Relaxed structures from a DFT study of InSb (F-43m) with Mg on 6.25% of the In sites (9.0×10²⁰ cm⁻³); periodic array of neutral dopants, at the undoped r2SCAN+rVV10 lattice

They can include metastable forms, forms that only their symmetry keeps from distorting, and reference structures, such as a clean host or a free molecule. Many lattices were held, and may come from another functional.

A doped cell (In15MgSb16), relaxed in r2SCAN on the undoped crystal's lattice:
{"group": "I-43m", "cell": {"a": 13.041}, "sites": [["In", "6b", 0, 0, 0.5], ["In", "24g", 0.003, 0.2495, 0.2495], ["Mg", "2a", 0, 0, 0], ["Sb", "8c", 0.1233, 0.1233, 0.1233], ["Sb", "24g", 0.1245, 0.1245, 0.6263]]}
